First-principles data

1. AlBNP (#26), biaxially strained by -1.5% in the (100) plane: evGW0@r2SCAN calculated energy gap 1.73 eV
2. Be$_2$Cd$_2$SeTe$_3$ (#38): MS-B86bl calculated energy gap 1.33 eV
3. TaV$_2$ Laves phase (#227), biaxially strained by +1.6% in the (111) plane: DFT-HSE06 calculated energy gap 0.00 eV; vs expt.: unstrained TaV2 (C-15, Fd-3m): band gap 0 eV (a metal, no gap)
4. ZrTi$_3$C$_4$ (#47): DFT-r2SCAN calculated energy gap 0.00 eV
5. Al$_5$N$_2$P$_2$Sb (#160), [11$\bar{2}$0] axis strained by +2.25%, remaining dimensions unchanged: DFT-HSE06 calculated energy gap 0.00 eV
6. ZnRhF$_6$ (#148): HISS calculated energy gap 3.48 eV
7. Tl$_2$PbI$_4$ (#12): DFT-HSE06 calculated energy gap 2.67 eV
8. Cu3Au-type MnPt$_3$, biaxially strained by +0.8% in the (110) plane: DFT-r2SCAN calculated energy gap 0.00 eV
9. CsHO (#36): DFT-HSE06 calculated energy gap 5.48 eV
10. Ga8P5Sb3 (Pm): ωB97X calculated energy gap 4.70 eV
11. La$_3$Al (#221): DFT-HSE06 calculated energy gap 0.00 eV; vs expt.: band gap 0 eV (a metal, no gap)
12. Mg$_2$Al$_2$S$_3$Te$_2$ (#164), biaxially strained by -2.4% in the (0001) plane: rVV10 calculated energy gap 1.79 eV
13. W2InGaO8 (Imm2), at 4.5 GPa: AM05 calculated energy gap 0.00 eV
14. AlSnSeS (#46): TM calculated energy gap 0.00 eV
15. Ba$_3$GeS$_3$O$_2$ (#35): DFT-HSE06 calculated energy gap 3.66 eV
16. SrMgO2 (P4/mmm): MN12-SX calculated energy gap 3.96 eV
17. IrCuIn$_4$ (#123): DFT-r2SCAN calculated energy gap 0.00 eV
18. AlPS$_2$Te$_2$ (#1): DD-RSH-CAM calculated energy gap 1.82 eV
19. AcZn$_2$PAs$_4$ (#121): DFT-r2SCAN calculated energy gap 0.00 eV
20. LaNbO$_4$ (#13), same cell size and shape as LuNbO$_4$: DD-r2SCANH calculated energy gap 5.85 eV; vs expt.: LaNbO4 (C2/c): optical gap 4.35 eV (from a fit that allows for excitons, at an unstated temperature, by diffuse reflectance, on a powder)
21. InS (#166): r2SCANh calculated energy gap 1.82 eV; vs expt.: InS (Pnnm): band gap 1.9 eV (single crystal, 300 K, optical measurements)
22. delafossite AgAlO$_2$ (#166), shear strain of +3% between the [0001] and [11$\bar{2}$0] directions: r2SCAN+D4 calculated energy gap 1.85 eV; vs expt.: unstrained AgAlO2 (3-layer polytype, R-3m): band gap 3.2 eV (powder, diffuse reflectance)
23. InGa$_3$PSb$_3$ (#156), -1% [1$\bar{1}$00] uniaxial strain: DFT-r2SCAN calculated energy gap 0.00 eV
24. Sr$_2$ScSbO$_6$ (#225): DSH calculated energy gap 7.17 eV